Crystal; Symmetry; System; Theory; Calculated lowest direct bandgap [eV]; measured
AlBN2; P-3m1; 1 GPa; PBE0@PBE; 4.123; -
2H-AlN; -; 3 GPa; HSE; 5.533; AlN (wurtzite, P63mc) at ambient pressure: band gap 6.2 eV (298 K)
Li6NBr3; I4/m; -4.5% [100] uniaxial strain; GGA-PBEsol; 2.276; -
Rb6GaAlO6; Cm; (001) plane strained biaxially by -3.6%; HSE06@PBE; 4.136; -
B1 LiH; -; (111) plane strained biaxially by -2%; GGA-PBEsol; 2.687; -
hydrophilite (CaCl2); -; -; r²SCAN; 5.931; band gap 10.5 eV (single crystal, XPS and quantum yield)
h-BN; P63/mmc; +1.5% biaxial strain in the (0001) plane; GW (G₀W₀@PBE); 4.960; BN (hexagonal (layered), P63/mmc): smallest direct gap 6.42 eV (film, 300 K, photocurrent excitation spectroscopy)
Tl4Cl7; R-3m; 4 GPa; PBE0; 3.447; -
ZnBi2SnO6; R3; +1.5% uniaxial strain along [11-20]; HSE06@PBE; 4.514; -
ZrSnS4; -; 2D slab; GGA-PBEsol; 0.772; -
CaPbC2O6; R-3; -; GGA-PBEsol; 4.176; -
SrPbHf2O6; P4/mmm; on the lattice of SrPbTi2O6; PW91; 3.575; -
Ba2ScNbO6; Pmm2; (010) plane strained biaxially by +2.4%; GW (G₀W₀@PBE); 3.159; -
Sr2PbZrO6; P4/mmm; -; GGA-PBEsol; 1.270; -
14H-SiC; P3m1; (0001) plane strained biaxially by -3.6%; GGA-PBE; 2.780; unstrained SiC (3C, F-43m): smallest direct gap 6.0 eV (298 K)
ScAlO3; R32; at 2 GPa; LDA; 4.440; -